First-principles data

r²SCAN predicts that BaYLiSe3 (Cmcm) has a volume per atom of 26.6 A^3/atom.
HSE predicts that In6GaN7 (R3) has a calculated lowest direct bandgap of 0.741 eV.
GGA-PBEsol gives Zr4BN3 (Pm-3m) a mean density of states in a window of roughly ±0.2 eV centred on EF of 0.314 states/eV per atom.
LDA predicts that AuCu2Li (I-4m2) (biaxially strained by +1.6% in the (110) plane) has a mean density of states in a window of roughly ±0.2 eV centred on EF of 0.264 states/eV per atom and a Fermi-surface average of vF of 9.729 10⁵ m/s.
rVV10 gives C18H8N4O2 (C2/m) (pressure: 1.5 GPa) a volume per atom of 9.0 A^3/atom. In the lab, C18H8N4O2 (C2/m) at ambient pressure shows a volume of 10.04 Å³/atom (296 K, diffraction).
r²SCAN predicts that GdAu2Ge2 (I4/mmm) has a magnetic moment per atom of 1.41 μB/atom.
LDA gives C9H5N (P-1) (at 2 GPa) (remark: doubtful) an electron effective mass of 2.58 m_0.
r²SCAN predicts that Al2STe2 (Imm2) has an arithmetic mean of the Voigt and Reuss shear moduli of 17.74 GPa, a Hill-averaged Young's modulus of 43.23 GPa, a ν (Hill average) of 0.218, an isotropic aggregate VP of 3.586 km/s and a transverse elastic wave velocity in the polycrystal of 2.153 km/s.
DD-r2SCANH predicts that ordered Mg0.5Zn0.5S (P3m1) has a calculated lowest direct bandgap of 4.448 eV.
SCAN predicts that IrAl2 (Fm-3m) has a volume per atom of 16.4 A^3/atom.
DD-r2SCANH gives Rb2SnCl4I2 (I4/mmm) a calculated lowest direct bandgap of 3.569 eV and a median optical excitation energy of 10.37 eV.
r2SCAN+D3(BJ) gives ordered Hf0.5Ti0.5Br3 (P-31m) (biaxially strained by +3% in the (11-20) plane) (remark: doubtful: the run may have ended in a false, metastable or unconverged electronic or spin state) a shortest Ti–neighbor distance in the first coordination shell of 2.621 Å and a longest Ti–neighbour distance in the first coordination sphere of 2.626 Å.
r²SCAN predicts that MgScZr (I4mm) has a single-crystal elastic constant C13 of 47.74 GPa, a single-crystal elastic constant C33 of 78.10 GPa, a single-crystal elastic constant C44 of 55.71 GPa, a ν (Hill average) of 0.253, an isotropic aggregate VP of 5.347 km/s and a transverse elastic wave velocity in the polycrystal of 3.076 km/s.
r²SCAN predicts that InGa5P2Sb4 (P3m1) (pressure: 4 GPa) has a volume per atom of 25.3 A^3/atom.
LDA predicts that AgTiSnS4 (Imma) (-2% uniaxial strain along [001]) has a mean density of states in a window of roughly ±0.4 eV centred on EF of 0.331 states/eV per atom.
PET-OMAD-S (machine-learned potential) predicts that Cd5MgSe4Te2 (P3m1) (uniaxial strain ∥ [11-20]: -0.8%) has an energy difference ΔE with respect to the unstrained lattice of 0.232 meV per atom and a σ (uniaxial, tension positive) of -0.310 GPa.
HSE gives Y3Hg2Al7 (R-3m) (remark: doubtful: it includes the strain energy of another functional's geometry) a formation energy per atom of -0.44 eV/atom.
r²SCAN gives Cd4SnO5 (I4) an electron effective mass of 0.74 m_0.
GGA-PBEsol gives Zn7S3Te4 (R3m) a formation energy per atom of -0.51 eV/atom.
SevenNet-0 (machine-learned potential) gives YAg5 (C2/m) (remark: without LO-TO splitting) a maximum zone-center phonon frequency (no LO-TO splitting) of 158 cm-1.
r²SCAN predicts that TiHf2NbO8 (Cm) has a shortest Nb–neighbor distance in the first coordination shell of 1.988 Å and a longest Nb–neighbour distance in the first coordination sphere of 2.053 Å.
HSE gives CdHg2ZnTe4 (I-4) (-0.8% biaxial strain in the (001) plane) an a-axis lattice constant of 6.401 Å, a unit-cell parameter c of 13.05 Å, a ρ_calc of 6.765 g/cm^3, a mean NN distance of 2.730 Å, a shortest Cd–neighbor distance in the first coordination shell of 2.829 Å and a longest Cd–neighbour distance in the first coordination sphere of 2.829 Å.
HSE06@PBE gives SbInF6 (R-3) a calculated lowest direct bandgap of 4.721 eV.
PET-MAD-S 1.6+D3(BJ) (machine-learned potential) predicts that C13H10N4O5 (C2) (biaxially strained by -1.5% in the (010) plane) has a volume per atom of 9.5 A^3/atom. Measurements on unstrained C13H10N4O5 (C2) find a volume of 9.89 Å³/atom (120 K, diffraction).